crystal	space group	system	functional	remark	result	observed
Bi2Se3	Pnma	at 3 GPa	GGA-PBEsol	doubtful	hole mass (harmonic mean over directions) 0.333 m_e	Bi2Se3 (R-3m) at ambient pressure: hole mass 0.12 m_e
Bi3SbTe6	R3m, no. 160	-	r²SCAN+D3(BJ)	-	calculated band gap 0.56 eV	-
ordered Mg0.25Zn0.5Hg0.25Se	Pmm2, no. 25	+0.5% biaxial strain parallel to (001)	GGA-PBE	-	energy relative to the unstrained cell 0.181 meV/atom; mean in-plane stress, positive in tension 0.268 GPa	-
galena (lead(II) sulfide)	-	-	rev-vdW-DF2	-	Poisson's ratio (Hill average) 0.265; longitudinal speed of sound in a polycrystal 3.633 km/s; transverse speed of sound in a polycrystal 2.056 km/s; elastic Debye temperature 228.3 K	Poisson's ratio 0.267 (treated as isotropic solid), longitudinal speed of sound 3460 m/s, or 3.46 km/s (NaCl type), transverse speed of sound 1910 m/s (NaCl type), Debye temperature 227 K (cubic, single crystal)
ordered Ga0.75Al0.25Sb0.75As0.25	Amm2, no. 38	-1.2% biaxial strain parallel to (001)	DFT-LDA	-	energy relative to the unstrained cell 2.300 meV/atom; mean in-plane stress, positive in tension -1.169 GPa	-
GeSi4C5	I-4m2	+2.4% uniaxial strain along [110]	DFT-LDA	doubtful	hole mass (harmonic mean over directions) 0.481 m_e	-
bismuth(III) telluride (Bi2Te3)	-	2D form, in-plane strain: +2%, biaxial	PBE+D3(BJ)	-	lowest optical phonon at the zone centre (negative if imaginary) 40.04 cm⁻¹	-
tsumoite (bismuth monotelluride)	-	-1.2% biaxial strain parallel to (0001)	PBE+D3(BJ)	-	lattice constant a 4.372 Å; lattice constant c 24.15 Å; density 8.387 g/cm³; mean distance to the nearest neighbour 3.092 Å; shortest distance from Te to its first shell of neighbours 3.064 Å; longest distance from Te to its first shell of neighbours 3.241 Å	unstrained BiTe (P-3m1): a = 6.47 Å (298 K); unstrained BiTe (tsumoite, hexagonal, P-3m1): density 8.16 g/cm³
NbV	Cmmm, no. 65	+2.4% (010) biaxial strain, out-of-plane dimension fixed	GGA-PBEsol	doubtful: the smearing may have much effect on the result	energy relative to the unstrained cell 21.80 meV/atom	-
antiperovskite CInLa3	-	-	GGA-PBE	-	density of states within about 0.2 eV of the Fermi level 0.728 states/eV per atom	-
C3Pb4Si	P3m1, no. 156	pressure: 6 GPa	rev-vdW-DF2	-	lattice constant a 3.609 Å; lattice constant c 13.58 Å; density 9.682 g/cm³; mean distance to the nearest neighbour 2.242 Å; shortest distance from C to its first shell of neighbours 1.746 Å; longest distance from C to its first shell of neighbours 2.574 Å	-
HfO6SnZn2	R3, no. 146	ε_[11-20] = +1%, uniaxial	GGA-PBEsol	-	calculated band gap 2.60 eV	-
Mn3NZn	Pm-3m, no. 221	-	GGA-PBEsol	not the ground state	density of states within about 0.2 eV of the Fermi level 0.807 states/eV per atom; spin polarisation near the Fermi level -18.84 %; largest spin moment on one atom 1.343 μB	ordered moment 0.617 μB (cubic, for Mn, 4.2 K, Mn I site)
Al3AsNP	P3m1, no. 156	-	r²SCAN	-	elastic constant C44 45.06 GPa; Poisson's ratio (Hill average) 0.301; Vickers hardness (empirical estimate) 6.910 GPa; longitudinal speed of sound in a polycrystal 7.133 km/s; transverse speed of sound in a polycrystal 3.803 km/s; elastic Debye temperature 486.6 K	-
FPTa	P3m1, no. 156	-	PBE+D3(BJ)	doubtful	lattice constant c 5.399 Å	-
layered hexagonal aluminum nitride	-	+0.75% biaxial strain parallel to (10-10)	GW (G0W0@PBE)	-	calculated smallest direct gap 4.639 eV	AlN (F-43m): smallest direct gap 5.93 eV (film, spectroscopic ellipsometry)
MoP3TaW	R3, no. 146	-	SevenNet-0 (machine-learned potential)	-	volume 15.0 Å³ per atom	-
cesium sodium indium chloride (Cs2NaInCl6)	Fm-3m, no. 225	-	vdW-DF2	-	calculated band gap 2.26 eV	optical gap 4.9 eV (powder, UV-vis absorption)
Cu2Na	Fd-3m, no. 227	-	GGA-PBEsol	-	volume 15.1 Å³ per atom	-
SnWO5	Pmn21	-3.6% uniaxial strain along [001], other dimensions held	GGA-PBE	-	hole mass (harmonic mean over directions) 3.058 m_e	-
AgBiS4Zn	I-4, no. 82	pressure: 0.5 GPa	PBE+D3(BJ)	doubtful: the gap is so narrow that the bands may be crossed or inverted	calculated band gap 0.07 eV	-
SeTe5Zn6	P3m1, no. 156	-	MACE-MPA-0 (machine-learned potential)	-	shear modulus (Hill average) 20.85 GPa; Young's modulus (Hill average) 54.45 GPa; elastic constant C11 80.38 GPa; elastic constant C12 33.43 GPa; elastic constant C13 26.74 GPa; elastic constant C33 85.87 GPa	-
ordered Sn0.1Si0.4Ge0.5	Cm, no. 8	-	LAK	-	hole mass (harmonic mean over directions) 0.172 m_e	-
B2 ruthenium aluminide	-	-	r²SCAN+rVV10	-	density of states within about 0.2 eV of the Fermi level 0.755 states/eV per atom; mean Fermi velocity 5.826 10⁵ m/s	-
rock-salt tantalum monocarbide	Fm-3m, no. 225	-	AM05	-	density of states within about 0.2 eV of the Fermi level 0.311 states/eV per atom; mean Fermi velocity 9.648 10⁵ m/s	-
ordered Cd0.2Zn0.8Se	I-4m2, no. 119	ε_[001] = -3%, uniaxial	Stillinger-Weber (force field)	-	energy relative to the unstrained cell 4.250 meV/atom; uniaxial stress, positive in tension -1.883 GPa	-
FeIr3Sn4	R3, no. 146	+0.8% biaxial strain parallel to (0001)	GGA-PBEsol	not the ground state	density of states at the Fermi level 0.657 states/eV per atom; spin polarisation near the Fermi level -67.28 %; largest spin moment on one atom 1.696 μB; energy relative to the unstrained cell 0.729 meV/atom; mean in-plane stress, positive in tension 0.714 GPa	-
ordered Cd0.5Mg0.5S0.5Se0.5	P3m1, no. 156	ε_[1-100] = +0.5%, uniaxial	PBE+D4	-	electron effective mass 0.16 electron masses	-
Al3C6Hf4	P6_3/mmc, no. 194	-	GGA-PBE	-	density of states within about 0.4 eV of the Fermi level 0.083 states/eV per atom	-
Ca3O4Zn	R-3m, no. 166	-	MACE-MPA-0 (machine-learned potential)	-	lowest optical phonon at the zone centre (negative if imaginary) 76.12 cm⁻¹	-
PtS7SeSn3	R3m, no. 160	+1% [0001] uniaxial strain, lateral dimensions fixed	GGA-PBEsol	-	hole mass (harmonic mean over directions) 0.906 m_e; energy relative to the unstrained cell 0.736 meV/atom; uniaxial stress, positive in tension 1.019 GPa	-
matlockite ClFPb	-	-	r²SCAN	-	melting point 804.2 K	melting point 874 K (ClFPb type)